First-principles data

Q: What does TPSS give for L12 Cu₃Ag (Pm-3m) (under biaxial strain of +2% in the (001) plane, other dimensions fixed) (remark: doubtful)?
A: The mean Fermi velocity is 8.603 10⁵ m/s.

Task: estimate the r2SCAN+rVV10 result for Pt3SSe5 (P3m1) (+3% biaxial strain in the (0001) plane, other dimensions held).
Answer: density of states within about 0.2 eV of the Fermi level 0.185 states/eV per atom

Q: What does LDA give for LaNdO₃ (P3m1) (-0.8% biaxial strain parallel to (0001))?
A: The calculated band gap is 0.0 eV.

Task: estimate the PBEsol result for sodium tetrachloroindate (NaInCl₄) (R-3m) (at 4.5 GPa).
Answer: change in volume -10.08 %

Q: What does LDA give for cubic SRO (Pm-3m) (at 5 GPa)?
A: The magnetic moment is 0.3 μB/atom.
In the lab, SrRuO3 (orthorhombic distorted perovskite (GdFeO3 type), Pnma) at ambient pressure shows a saturation moment per atom of 0.28 μB (high-field magnetization).

Task: estimate the MACE-MPA-0 (machine-learned potential) result for alpha-gallium oxide (R-3c) (uniaxial [1-100] strain of -1.5%).
Answer: volume 10 Å³/atom
Experimentally, unstrained Ga2O3 (C2/m) has a volume of 10.44 Å³/atom (273 K, diffraction).

Task: estimate the WC result for ruthenium (Ru) (Fm-3m).
Answer: elastic constant C44 261.4 GPa, Poisson's ratio (Hill average) 0.250, longitudinal speed of sound in a polycrystal 6.933 km/s, transverse speed of sound in a polycrystal 4.001 km/s and elastic Debye temperature 556.1 K
Experiment gives Ru (A3, P63/mmc) a Debye temperature of 580 K. Experiment gives Ru (P63/mmc) a longitudinal speed of sound of 6.78 km/s (single crystal, 295 K). Experiment gives Ru (hcp, P63/mmc) a Poisson's ratio of 0.25 (298 K, annealed) and a transverse speed of sound of 3740 m/s, or 3.74 km/s.

Task: estimate the rev-vdW-DF2 result for In₃Ga₂P₄As (R3m) (uniaxial [0001] strain of -1.5%).
Answer: calculated band gap 0.3 eV

Q: What does PBE give for BaSrNb₂O₆ (Fm-3m) (-1.5% biaxial strain parallel to (001))?
A: The volume is 13 Å³/atom.

Q: What does PET-OMat-S (machine-learned potential) give for Zr₅CrN₆ (Pmmm)?
A: The lowest optical phonon at the zone centre (negative if imaginary) is 105.1 cm⁻¹.

Task: estimate the SevenNet-l3i5+D3(BJ) (machine-learned potential) result for In₂SeS (P-6m2).
Answer: lowest optical phonon at the zone centre (negative if imaginary) 18.99 cm⁻¹

Task: estimate the HSE06@PBE result for a sheet of B3P2N.
Answer: electron affinity 3.1 eV

Task: estimate the PBE+D3(BJ) result for SnZnO₂ (P2₁/m).
Answer: lowest optical phonon at the zone centre (negative if imaginary) 64.57 cm⁻¹

Task: estimate the vdW-DF-C09 result for WMoS₄ (R3m).
Answer: hole mass (harmonic mean over directions) 0.629 m_e

Task: estimate the PBEsol result for W₂MoSe₉ (P-3m1).
Answer: formation energy 0.2 eV/atom

Task: estimate the GLLB-SC result for Ge₃SiO₈ (P2).
Answer: hole mass (harmonic mean over directions) 1.143 m_e

Task: estimate the PBE0 result for GeSiN2O (Cc) (at 6 GPa).
Answer: calculated smallest direct gap 6.389 eV

Task: estimate the MACE-MPA-0 (machine-learned potential) result for Pt₂HgS₃ (P-3m1).
Answer: bulk modulus 55 GPa

Q: What does SevenNet-l3i5 (machine-learned potential) give for ReSTe (P-6m2) (remark: doubtful: it includes the strain energy of another functional's geometry)?
A: The formation energy is 0.0 eV/atom.

Task: estimate the PET-OMat-S (machine-learned potential) result for Zn₂SeTe (R3m) (under biaxial strain of +1.5% in the (0001) plane, other dimensions fixed) (remark: without LO-TO splitting).
Answer: highest zone-center phonon 191 cm-1

Task: estimate the PBEsol result for Pb₃Ti₂SnO₉ (P4/mmm) (at 12 GPa).
Answer: volume 12 Å³/atom

Task: estimate the GLLB-SC result for In2GaAlAs4 (Cm) (+3% shear strain between [100] and [010]).
Answer: calculated band gap 0.4 eV

Q: What does PBE give for AlBAsSb (R3m) (+1.5% biaxial strain parallel to (0001))?
A: The volume is 22 Å³/atom.

Q: What does HSE06@PBE give for CsRbH₂ (R-3m)?
A: The calculated smallest direct gap is 3.423 eV.